Calculated properties

compound  space group  system  experimental value  method  result
HgZn$_{6}$Te$_{7}$  R3m, rhombohedral  -  -  DFT-PBEsol  mean electron mass 0.06 m_e
zirconium oxide  Pca2$_{1}$, orthorhombic  -1.5% biaxial strain parallel to (010)  unstrained ZrO2 (Pca21): volume = 11.28 Å³/atom (diffraction)  rigid-ion Morse (force field)  volume 11.2 Å³/atom